r2SCAN+U run on Ca2MnMoO6 (P21/c) finished: ΔEf = -2.65 eV atom⁻¹
r²SCAN run on Y8C3OSe4 (R-3m) finished: ΔEf = -1.71 eV atom⁻¹
r²SCAN run on silver gallium telluride (AgGaTe2) (P-4m2) finished: ΔEf = -0.31 eV atom⁻¹ [lab value: AgGaTe2 (I-42d): formation enthalpy = -140.2 kJ/mol]
r2SCAN+U run on NiMnSn2O6 (R-3) finished: ΔEf = -1.80 eV atom⁻¹
r²SCAN run on W2Re (C2/m) finished: ΔEf = 0.06 eV atom⁻¹
r²SCAN run on Tm6Ni13Zn3 (R-3m) finished: ΔEf = -0.39 eV atom⁻¹
r2SCAN+D4 run on TiMoTe4 (Pmn21) finished: ΔEf = -0.48 eV atom⁻¹
HSE06 run on In7Ga8Al16SbO48 (P2) finished: ΔEf = -2.36 eV atom⁻¹
r2SCANh run on RbHfAsSe (P21/m) finished: ΔEf = -1.29 eV atom⁻¹
r²SCAN run on Pd2PtAl6 (Immm) finished: ΔEf = -0.74 eV atom⁻¹
r2SCAN+rVV10 run on SnSiF6 (R-3m) finished: ΔEf = -3.07 eV atom⁻¹
r2SCAN+rVV10 run on Li2CdAl4Te8 (C2) finished: ΔEf = -0.68 eV atom⁻¹
r²SCAN run on PtGa (P63/mmc) finished: ΔEf = -0.59 eV atom⁻¹ [lab value: PtGa (P213): formation enthalpy = -115 kJ/mol, or -0.594 eV per atom (give or take 0.024, by direct synthesis calorimetry)]
r²SCAN run on RbCrGeSe2S2 (R3) finished: ΔEf = -0.86 eV atom⁻¹
r2SCAN+rVV10 run on SrAs3 (C2/m) finished: ΔEf = -0.75 eV atom⁻¹
r²SCAN run on Ba3Pd2 (P63/mmc) finished: ΔEf = -0.48 eV atom⁻¹
r2SCAN+rVV10 run on CsYO2 (P63/mmc) finished: ΔEf = -2.97 eV atom⁻¹
r²SCAN run on BaPtGe (P213) finished: ΔEf = -1.02 eV atom⁻¹
r2SCAN+rVV10 run on BaBiInS4 (Pnma) finished: ΔEf = -1.19 eV atom⁻¹
r²SCAN run on Zn9Al4Sb4Se9 (I-4) finished: ΔEf = -0.64 eV atom⁻¹
r2SCAN+rVV10 run on stibnite antimony trisulfide finished: ΔEf = -0.32 eV atom⁻¹ [lab value: formation enthalpy = -36 kcal/mol (298 K)]
r2SCAN+rVV10 run on BaLa2Ga3Al2 (R-3m) finished: ΔEf = -0.60 eV atom⁻¹
r²SCAN run on Sm3Al3V2O12 (Ia-3d) finished: ΔEf = -3.36 eV atom⁻¹
r²SCAN run on Ba4Nb3O12 (P63mc) finished: ΔEf = -3.04 eV atom⁻¹